Computed values

Formula & Symmetry & System & experimental value & Method & Remark & Result \\
\hline
hafnium tin oxide (HfSn3O8) & P-4m2, no. 115 & uniaxial ε_[001] = -1.5%, ε⊥ = 0 & - & HSE06 hybrid DFT & - & calculated lowest direct band-gap energy E_dir 4.388 eV \\
Na2SrSbH & P4/mmm, no. 123 & lattice fixed to that of Na2CaSbH & - & DFT-LDA & doubtful: the gap is so narrow that the bands may be crossed or inverted & calculated lowest direct band-gap energy E_dir 1.050 eV \\
CuAuCdGeS3Te & P1 & at 2 GPa & - & r2SCAN meta-GGA & doubtful: two programs disagree under PBEsol & calculated lowest direct band-gap energy E_dir 0.810 eV \\
ScGaZnO4 & R3m & +1.5% biaxial strain in the (0001) plane, other dimensions held & - & MS-PBEl & - & calculated lowest direct band-gap energy E_dir 2.509 eV \\
As2STeSe & P2/m, no. 10 & lattice fixed to that of Sb2STeSe & - & HSE06 hybrid DFT & - & calculated lowest direct band-gap energy E_dir 0.684 eV \\
Zr2Pt2GeSi & R3m & - & - & HSE06 hybrid DFT & - & calculated lowest direct band-gap energy E_dir 2.126 eV \\
Sn2SiS3Se3 & P3m1, no. 156 & - & - & DD-r2SCANH & - & calculated lowest direct band-gap energy E_dir 1.966 eV \\
hafnium sulfide (HfS2) & R-3m, no. 166 & at a pressure of 1 GPa & - & DD-r2SCANH & - & calculated lowest direct band-gap energy E_dir 3.031 eV \\
strontium calcium thallium arsenide (SrCa2Tl2As4) & C2/m, no. 12 & lattice fixed to that of SrCa2In2As4 & - & HISS & - & calculated lowest direct band-gap energy E_dir 0.930 eV \\
BeZn3SeTe3 & Cm, no. 8 & - & - & HSE06 hybrid DFT & - & calculated lowest direct band-gap energy E_dir 2.018 eV \\
strontium zinc nitride (SrZn2N2) & P-3m1, no. 164 & - & band gap 1.6 eV (powder) & r2SCAN meta-GGA & - & calculated lowest direct band-gap energy E_dir 0.938 eV \\
gallium oxide (Ga2O3) & R3m, no. 160 & -1.5% equibiaxial strain in (0001) & unstrained Ga2O3 (β, C2/m): smallest direct gap 4.9 eV (ARPES) & HSE06 hybrid DFT & - & calculated lowest direct band-gap energy E_dir 3.985 eV \\
strontium lead oxide (Sr4PbO5) & I4, no. 79 & - & - & HSE06 hybrid DFT & - & calculated lowest direct band-gap energy E_dir 4.075 eV \\
4H-SiC & - & -2.4% equibiaxial strain in (0001) & unstrained SiC (cubic, F-43m): smallest direct gap 6.0 eV (300 K) & HSE06 hybrid DFT & - & calculated lowest direct band-gap energy E_dir 4.358 eV \\
ordered Ca2PCl0.5Br0.5 & P2/m, no. 10 & - & - & GAM & - & calculated lowest direct band-gap energy E_dir 1.847 eV \\
InAl2NP2 & Imm2 & +1.5% biaxial strain in the (001) plane & - & DFT (PBEsol) & - & calculated lowest direct band-gap energy E_dir 0.858 eV \\
gallium iodide (GaI) & C2/m, no. 12 & - & - & M08-SO & doubtful & calculated lowest direct band-gap energy E_dir 2.627 eV \\
cubic spinel ZnGa2O4 & - & -1.5% strain applied along the [111] axis & - & HSE06 hybrid DFT & - & calculated lowest direct band-gap energy E_dir 4.573 eV \\
MgIn2GeN4 & I-42m, no. 121 & - & - & HSE06 hybrid DFT & - & calculated lowest direct band-gap energy E_dir 1.949 eV \\
CuAl3As2Se2 & P-4m2, no. 115 & - & - & MS2 & - & calculated lowest direct band-gap energy E_dir 1.283 eV \\
ordered Cd0.8Zn0.2S & I-4m2, no. 119 & - & - & B1WC & - & calculated lowest direct band-gap energy E_dir 2.121 eV \\
ordered MgSe0.2Te0.8 & I-4m2, no. 119 & -1% equibiaxial strain in (001) & - & HSE06 hybrid DFT & - & calculated lowest direct band-gap energy E_dir 3.063 eV \\
gallium aluminum arsenide (GaAl2As3) & I-4m2, no. 119 & -2.4% equibiaxial strain in (110) & - & r2SCAN meta-GGA & - & calculated lowest direct band-gap energy E_dir 1.642 eV \\
rutile GeO2 & - & +1% strain applied along the [001] axis & unstrained GeO2 (rutile, P42/mnm): band gap 4.68 eV (10 K, optical absorption) & TASK & - & calculated lowest direct band-gap energy E_dir 3.014 eV \\
Al5C3N & P63mc, no. 186 & - & - & HISS & - & calculated lowest direct band-gap energy E_dir 2.926 eV \\
intermetallic HfAuAl & F-43m, no. 216 & +0.5% equibiaxial strain in (001) & - & WC & - & calculated lowest direct band-gap energy E_dir 0.645 eV \\
rubidium aluminum gallium oxide (Rb3AlGa2O6) & C2/m, no. 12 & - & - & PBEsol+D3(BJ) & - & calculated lowest direct band-gap energy E_dir 3.282 eV \\
ordered InP0.875As0.125 & F-43m, no. 216 & - & - & HSE06 hybrid DFT & - & calculated lowest direct band-gap energy E_dir 1.224 eV \\
KZnSb & P63/mmc & - & - & M06-SX & - & calculated lowest direct band-gap energy E_dir 1.299 eV \\
ordered Cs0.5K0.25Rb0.25CaSb & I4mm, no. 107 & uniaxial ε_[100] = -1.5%, ε⊥ = 0 & - & DFT-LDA & - & calculated lowest direct band-gap energy E_dir 1.425 eV \\
InAl2NAs2 & P3m1, no. 156 & (0001) biaxial strain, ε∥ = +3%, ε⊥ = 0 & - & SCAN0 & - & calculated lowest direct band-gap energy E_dir 0.899 eV; energy difference ΔE with respect to the unstrained lattice 22.07 meV atom⁻¹; mean biaxial stress (tension positive) 6.080 GPa \\
ordered YAl0.5In0.5Br4 & P-1, no. 2 & lattice fixed to that of Y2AlInI8 & - & rVV10 & - & calculated lowest direct band-gap energy E_dir 2.085 eV \\